Calculated properties

* lanthanum silver antimonide (LaAgSb$_2$) (P4/nmm): DFT (r2SCAN) a 4.403 Å, c-axis lattice parameter 11.09 Å; vs measured: a = 4.391, c = 10.848 Å (tetragonal ZrCuSi2-type, powder XRD)